YBaCuFeO5 (P4mm): theory against experiment

### Lattice constant a
| source | value | notes |
|---|---|---|
| PBE | 3.894 Å | calculated |
| PBEsol | 3.856 Å | calculated |
| LDA | 3.818 Å | calculated |
| lab | 3.893 Å | oxygen-deficient perovskite, tetragonal, neutron powder diffraction |

### Lattice constant c
| source | value | notes |
|---|---|---|
| PBEsol | 7.543 Å | calculated |
| LDA | 7.361 Å | calculated |
| PBE | 7.815 Å | calculated |
| lab | 7.663 Å | powder XRD |
| lab | 7.64 Å | - |
| lab | 7.656 Å | - |